As measured, LiCl (Fm-3m) has a band gap of 9.5 eV (approximate, exciton absorption not clearly separated, optical absorption). With PW91, we obtain for B1 LiCl a calculated lowest direct band-gap energy E_dir of 6.547 eV.

When SrTe (Fm-3m) is measured, the smallest direct gap is 3.6 eV (optical spectroscopy). With PBE0@PBE, we obtain for rock-salt SrTe (No. 225) a calculated lowest direct band-gap energy E_dir of 3.931 eV.

Experimentally, GaP0.5As0.5 (alloy, F-43m) has a smallest direct gap of 2.04 eV (polycrystal, 1e+17 carriers per cm³, 300 K, electroreflectance). Calculations on CuAu-ordered Ga2PAs (P-4m2) (-3% biaxial strain in the (001) plane) with HSE06 hybrid DFT yield a calculated lowest direct band-gap energy E_dir of 2.133 eV.

Calculations on rock-salt CsF (Fm-3m) (-3% biaxial strain in the (001) plane, other dimensions held) with r2SCAN meta-GGA yield a calculated lowest direct band-gap energy E_dir of 6.042 eV.

As measured, unstrained ZnO (zinc blende, F-43m) has a band gap of 3.27 eV. With r2SCAN meta-GGA, we obtain for B3 ZnO (uniaxially strained by -1.2% along [110]) a calculated lowest direct band-gap energy E_dir of 1.098 eV.

Calculations on tetragonal RbN₃ (No. 123) (+3% (100) biaxial strain) with PBEsol0 yield a calculated lowest direct band-gap energy E_dir of 5.551 eV.

With rSCAN, we obtain for tetragonal PbFBr (No. 129) (fixed BaFBr cell) a calculated lowest direct band-gap energy E_dir of 2.773 eV.

Calculations on cubic AuCs (No. 221) (uniaxially strained by -2.4% along [001]) with PBE+D3(BJ) yield a calculated lowest direct band-gap energy E_dir of 1.442 eV.

In the lab, unstrained SiC (cubic, F-43m) shows a smallest direct gap of 6.0 eV (300 K). With PBE0, we obtain for 3C-SiC (uniaxially strained by -2.4% along [110]) a calculated lowest direct band-gap energy E_dir of 6.450 eV.

With PBE+D3(BJ), we obtain for cubic antiperovskite K₃BrO (fixed K₃AuO cell) a calculated lowest direct band-gap energy E_dir of 0.884 eV.

Measurements on Ca2ZnN2 (I4/mmm) find a smallest direct gap of 1.9 eV (crystalline Ca2ZnN2, powder). With PBE0@PBE, we obtain for Ca2ZnN2 (I4/mmm) a calculated lowest direct band-gap energy E_dir of 2.706 eV.

With HSE06@PBE, we obtain for cubic Al₂CdO₄ (No. 227) (fixed ZnAl₂O₄ cell) a calculated lowest direct band-gap energy E_dir of 5.047 eV.